First-principles data

Within TPSSh, Mg6Te5Se [C2/m, monoclinic] (uniaxial strain ∥ [010]: -3.6%, transverse dimensions constant) is found to have a calculated lowest direct band-gap energy E_dir of 1.482 eV.

Within HSE06+D3(BJ), C2P2O6S2 [C2/c] (at 6 GPa) is found to have a calculated lowest direct band-gap energy E_dir of 2.783 eV.

Within EAM (force field), AuCu2Ag [P4/mmm, tetragonal] is found to have a cell volume per atom of 14.6 Å³ per atom.

Within DFT-PBEsol, Rh2Mg2Sn [P-3m1, trigonal] (remark: without LO-TO splitting) is found to have a highest phonon wavenumber at q = 0 (without LO–TO splitting) of 306 cm-1.

GdNi2Ge2 [I4/mmm, tetragonal] was studied in DFT-PBEsol, where its magnetization M equals 1.43 Bohr magnetons per atom.

URuB4 [Cmmm, orthorhombic] was studied in DFT-HSE06 (remark: doubtful: it includes the strain energy of another functional's geometry), where its enthalpy of formation equals -0.64 eV/atom.

Within DFT-PBEsol, Y2Si2O7 [P21/m] (+4.5% shear strain between [001] and [010]) is found to have a hole eff. mass (directional harmonic avg.) of 4.369 m_e, a strain energy per atom of 6.369 meV/atom and a shear stress of 3.536 GPa.

Cs2H2SSe [P-1, triclinic] was studied in DFT-r2SCAN, where its cell volume per atom equals 32.8 Å³ per atom.

Rh5Ni3 [Cmmm, orthorhombic] (fixed Cu5Ni3 cell) was studied in DFT-r2SCAN, where its average nearest-neighbor distance ⟨d_NN⟩ equals 2.474 angstrom and its average nearest-neighbor distance at the 12-coordinate Rh site equals 2.501 angstrom.

rock-salt titanium carbide (-0.5% uniaxial strain parallel to [110]) was studied in TM, where its cell volume per atom equals 10.1 Å³ per atom. Experiment gives unstrained TiC (Fm-3m) a volume of 10.13 Å³/atom (diffraction).

Cs2SrCdSb2 [P-4m2] was studied in PET-OMAD-S (machine-learned potential) (remark: without LO-TO splitting), where its highest phonon wavenumber at q = 0 (without LO–TO splitting) equals 161 cm-1.

Within r2SCAN+rVV10, Y2Cu4Sb5 [I4/mmm, tetragonal] is found to have an enthalpy of formation of -0.48 eV/atom.